Ag4ClI3 [P3m1, #156] ([1-100]–[0001] shear strain: +4.5%) was studied in GFN1-xTB (tight binding), where its τ equals -0.027 GPa.

NaLiMn3O6 [C2, #5] (+1% [100] uniaxial strain) was studied in DFT (PBEsol), where its longest Mn–neighbour distance in the first coordination sphere equals 2.193 angstrom and its mean strain normal to the load axis equals -0.172 %.

MnZn4S5 [P3m1, #156] ([0001]–[1-100] shear strain: +1.5%) was studied in DFT (PBE), where its average nearest-neighbor distance equals 2.364 angstrom, its min. S–1NN distance equals 2.356 angstrom and its longest S–neighbour distance in the first coordination sphere equals 2.409 angstrom.

Na2KS3 [Amm2, #38] (+2.25% [100] uniaxial strain) was studied in DFT (PBE), where its electron effective mass m* equals 0.53 m_e.

Within DFT-LDA, SiS2 [P63/mmc, #194] is found to have a mean atomic volume of 17.1 Å^3/atom. Experimentally, SiS2 (I-42d) has a volume of 21.34 Å³/atom (diffraction).

Within DFT (PBE), CdZnS2 [R3m, #160] (-0.8% [0001] uniaxial strain) is found to have a harmonic average of the effective mass of holes over crystal directions of 0.350 m_e.

2H-CuGaO2 (under biaxial strain of -1.5% in the (0001) plane) was studied in DFT (PBE), where its E_strain equals 4.686 meV atom⁻¹ and its mean in-plane stress (negative in compression) equals -4.187 GPa.

HfSnPt2S8 [C2/m] (on the lattice of TiSnPt2S8) was studied in DFT (PBEsol) (remark: doubtful), where its harmonic average of the effective mass of holes over crystal directions equals 0.714 m_e.

Within MACE-MPA-0 (machine-learned potential), SrZrCO [P3m1, #156] is found to have a mean atomic volume of 19.0 Å^3/atom.

MoO3-II [P21/m, #11] was studied in GW (G0W0 from PBE), where its theoretical band gap equals 3.14 eV. Measurements on MoO3 (Pnma) find an optical gap of 3.05 eV (direct edge, optical spectra).

Within DFT (PBEsol), Al3As2Sb [P3m1, #156] (under biaxial strain of +1.5% in the (10-10) plane) is found to have a harmonic average of the effective mass of holes over crystal directions of 0.213 m_e, an E_strain of 4.369 meV atom⁻¹ and a mean in-plane stress (negative in compression) of 1.852 GPa.

Within PET-OMat-S (machine-learned potential), monoclinic ZrO2 [P21/c] is found to have a bulk modulus K of 193 GPa. When it is measured, the bulk modulus is 187 GPa (single crystal, average of single-crystal elastic constants from Brillouin scattering).

Within r2SCAN meta-GGA, AlZr2NbO8 [I-4, #82] (-1% [001] uniaxial strain) is found to have a mean strain normal to the load axis of 0.194 %.

In2GaAlO6 [R3, #146] (-2.25% [1-100] uniaxial strain) was studied in DFT (PBEsol), where its mean strain normal to the load axis equals 0.754 %.

GeSi3O8 [C2, #5] (under biaxial strain of -1% in the (001) plane) was studied in LAK, where its theoretical min. direct gap equals 5.574 eV.

Within PBEsol+U, SbVO4 [I-4m2, #119] (remark: not the ground state) is found to have a largest on-site spin moment of 1.845 Bohr magnetons.

AlB3N4 [R3m] (at 4.5 GPa) was studied in DFT (PBE), where its lattice constant a equals 2.697 angstrom, its lattice constant c equals 26.62 angstrom, its crystal density equals 3.429 g/cm^3, its average nearest-neighbor distance equals 1.577 angstrom, its min. B–1NN distance equals 1.523 angstrom and its longest B–neighbour distance in the first coordination sphere equals 1.645 angstrom.

CaCdZn10 [P6/mmm] (+2.4% uniaxial strain along [11-20]) was studied in r2SCAN meta-GGA, where its theoretical band gap equals 0.00 eV.

Cs2PtC2 [P-3m1, #164] (+4.5% [0001] uniaxial strain) was studied in DFT (PBEsol) (remark: without LO-TO splitting), where its maximum zone-center phonon frequency (no LO-TO splitting) equals 1696 1/cm. Experiment gives unstrained Cs2PtC2 (P-3m1) a highest zone-centre phonon of 1835 cm⁻¹ (powder, Raman).

SnZnO2 [P-4m2, #115] was studied in MACE-MPA-0 (machine-learned potential) (remark: doubtful: it relaxed to a cell whose proportions differ from the given one's by over 8%), where its mean atomic volume equals 15.5 Å^3/atom.

Within DFT (PBEsol), Pb2TiSnO6 [Pmm2, #25] ([100]–[001] shear strain: +3.38%) is found to have an average nearest-neighbor distance of 2.023 angstrom, a min. Pb–1NN distance of 2.437 angstrom and a longest Pb–neighbour distance in the first coordination sphere of 3.016 angstrom.

Li2Pt7Pd7 [C2, #5] (under biaxial strain of +1.5% in the (001) plane) was studied in PET-OMat-S (machine-learned potential), where its E_strain equals 5.834 meV atom⁻¹ and its mean in-plane stress (negative in compression) equals 4.031 GPa.

SrAl2TiO6 [P4/mmm] was studied in r2SCAN meta-GGA, where its mean atomic volume equals 9.8 Å^3/atom.

Within DFT (PBEsol), FeNiBi2 [Cmmm, #65] (-1.2% [100] uniaxial strain) is found to have a magnetization M of 0.62 Bohr magnetons per atom.